Simulation summary

germanium nitride (P31c, No. 159), uniaxially strained by +2.4% along [11-20] | PBEsol0 | calculated minimum vertical band gap: 4.341 eV
Ba<sub>2</sub>AgAs (R-3m, No. 166) | HSE06 | calculated minimum vertical band gap: 1.336 eV | harmonic mean of the directional hole effective masses: 1.341 m₀ | modulus of rigidity (Hill average): 11.38 GPa | Hill Young's modulus E<sub>H</sub>: 28.54 GPa | elastic constant C<sub>11</sub>: 40.22 GPa | elastic constant C<sub>12</sub>: 12.22 GPa
BaCu<sub>2</sub>GeS<sub>4</sub> (P3<sub>1</sub>21, No. 152) | HSE06 | calculated minimum vertical band gap: 2.455 eV [experiment: band gap = 2.49 eV (UV-vis diffuse reflectance)]
KIrS<sub>2</sub> (P-3m1, No. 164) | evGW0@r2SCAN | calculated minimum vertical band gap: 2.389 eV
RbK₂ReO₄ (I-4, #82) | LC-ωPBE | calculated minimum vertical band gap: 9.264 eV | modulus of rigidity (Hill average): 14.39 GPa | Hill Young's modulus E<sub>H</sub>: 37.53 GPa | elastic constant C<sub>11</sub>: 79.44 GPa | elastic constant C<sub>12</sub>: 23.16 GPa | elastic constant C<sub>13</sub>: 22.19 GPa
Mg<sub>3</sub>STe<sub>2</sub> (P-3m1, No. 164), (10-10)-plane biaxial strain: +2% | DD-r2SCANH | calculated minimum vertical band gap: 2.355 eV
NaInW2O8 (P-3m1) | PBEsol | calculated minimum vertical band gap: 4.575 eV
Cs<sub>4</sub>RbCuO<sub>2</sub>Te (P4/mmm, No. 123) | GW (G0W0 from r2SCAN) | calculated minimum vertical band gap: 1.727 eV